With r2SCAN, we obtain for GeSi7 [Cmm2] a density of 2.595 g cm⁻³, a mean nearest-neighbour distance of 2.352 angstrom, an a-axis length of 3.859 angstrom, a b-axis lattice constant of 9.422 angstrom, a c of 9.476 angstrom and an average distance from the Ge site to its 4 nearest neighbors of 2.402 angstrom.

With r2SCAN, we obtain for cubic ordered Mg0.25Zn0.75Te [P-43m, no. 215] (-1.5% isotropic strain within the (110) plane) a density of 5.175 g cm⁻³, a mean nearest-neighbour distance of 2.651 angstrom, a minimum first-shell distance around Mg of 2.740 angstrom, a d_max from Mg to its first coordination shell of 2.751 angstrom and an out-of-plane strain ε_⊥ for the (110) orientation of 1.202 %.

Calculations on Hf2V3Ag [R-3m] with r2SCAN yield a density of 10.24 g cm⁻³, a mean nearest-neighbour distance of 2.715 angstrom, an a-axis length of 5.087 angstrom, a c of 13.40 angstrom and an average distance from the Ag site to its 12 nearest neighbors of 2.833 angstrom.

With r2SCAN, we obtain for cubic TaCr2Mn [F-43m, no. 216] a density of 11.07 g cm⁻³, a mean nearest-neighbour distance of 2.549 angstrom, an a-axis length of 5.886 angstrom and an average distance from the Ta site to its 8 nearest neighbors of 2.549 angstrom.

Calculations on tetragonal ZrTi2Al4 [I4/mmm, no. 139] with r2SCAN yield a density of 4.078 g cm⁻³, a mean nearest-neighbour distance of 2.671 angstrom, an a-axis length of 6.688 angstrom, a c of 5.368 angstrom and an average distance from the Zr site to its 4 nearest neighbors of 2.882 angstrom.

Calculations on monoclinic ordered In0.75Ga0.25Sb0.5As0.5 [Cm, no. 8] with r2SCAN yield a density of 5.562 g cm⁻³, a mean nearest-neighbour distance of 2.619 angstrom, an a-axis length of 14.56 angstrom, a b-axis lattice constant of 4.397 angstrom, a c of 7.652 angstrom and a ∠(a, c) of the conventional cell of 100.1 deg.

Calculations on cubic Hf6AuSn [Pm-3, no. 200] with r2SCAN yield a density of 13.84 g cm⁻³, a mean nearest-neighbour distance of 2.799 angstrom, an a-axis length of 5.500 angstrom and an average distance d_avg from Hf to the 14 nearest atoms of 3.196 angstrom.

With r2SCAN, we obtain for ScY2N3 [Immm] a density of 5.377 g cm⁻³, a mean nearest-neighbour distance of 2.350 angstrom, an a-axis length of 3.370 angstrom, a b-axis lattice constant of 4.792 angstrom, a c of 10.13 angstrom and an average distance from the Y site to its 6 nearest neighbors of 2.410 angstrom.

With PBEsol, we obtain for hexagonal SrAg2Sn3 [P6/mmm, no. 191] a density of 7.105 g cm⁻³, a mean nearest-neighbour distance of 3.010 angstrom, an a-axis length of 6.311 angstrom, a c of 4.469 angstrom and an average distance from the Sr site to its 18 nearest neighbors of 3.792 angstrom.

Measurements on CdV2O6 (C2/m) find a density of 4280 kg/m³ and a = 9.359, b = 3.568, c = 6.98 Å (crystal structure determination, on the paper's own axes). With PBEsol, we obtain for CdV2O6 [C2/m] a density of 4.110 g cm⁻³, a mean nearest-neighbour distance of 1.767 angstrom, a b-axis lattice constant of 3.578 angstrom, a c of 7.117 angstrom and an average distance from the Cd site to its 4 nearest neighbors of 2.265 angstrom.

With r2SCAN, we obtain for monoclinic Os2S5 [C2/m, no. 12] a density of 6.292 g cm⁻³, a mean nearest-neighbour distance of 2.243 angstrom, an a-axis length of 10.93 angstrom, a b-axis lattice constant of 4.560 angstrom, a c of 7.393 angstrom and a ∠(a, c) of the conventional cell of 129.2 deg.

Calculations on hexagonal Mg2V3O8 [P6_3mc, no. 186] with r2SCAN (remark: doubtful: the cells may differ in a second way, such as a distortion that only some of them made, so their differences needn't come from the stated change) yield a density of 4.069 g cm⁻³, a mean nearest-neighbour distance of 1.915 angstrom, an a-axis length of 5.727 angstrom, a c of 9.467 angstrom and an average distance from the V site to its 6 nearest neighbors of 1.938 angstrom.